Calculated properties

Crystal, Symmetry, Theory, Remark, Result, observed
La2Mg6Ga3, P-62m, r2SCAN, -, NN Mg–Ga separation 2.69 Å; NN La–Mg separation 3.39 Å, -
Rb3Tl2NpSe6, C2/m, r2SCAN+rVV10, -, electronic DOS at the Fermi energy 0.42 per eV per atom, -
intermetallic TaPt8Zn2, No. 12, r2SCAN, -, average QTAIM atomic volume of Ta 11.5 Å3; average QTAIM atomic volume of Pt 16.8 Å3; average QTAIM atomic volume of Zn 10.3 Å3, -
intermetallic Sr2MgRh2, No. 71, r2SCAN, -, plasma frequency 3.84 eV; Fermi velocity vF (rms) 5.92 ×10⁵ m/s; product of electrical resistivity ρ and carrier mean free path λ 20.4 ×10⁻¹⁶ Ω m²; minimum plasma frequency 3.17 eV; ħω_p (max) 4.44 eV; ρλ along the most favorable axis 16.8 ×10⁻¹⁶ Ω m², -
praseodymium palladium antimonide (PrPdSb2), No. 129, r2SCAN+rVV10, 4f levels left out, calculated SOC-corrected band gap 0.00 eV, -
MnSO4, F-43m, r2SCAN+U, -, cell volume per atom 21.7 Å³/atom, MnSO4 (Cmcm): volume = 12.09 Å³/atom (diffraction)
C14H12CuN6O2S2, No. 2, r2SCAN+rVV10, -, formation energy from the elements -0.12 eV atom⁻¹, -
silver aluminum telluride (AgAl2Te4), No. 111, r2SCAN+rVV10, -, cell volume per atom 31.2 Å³/atom, -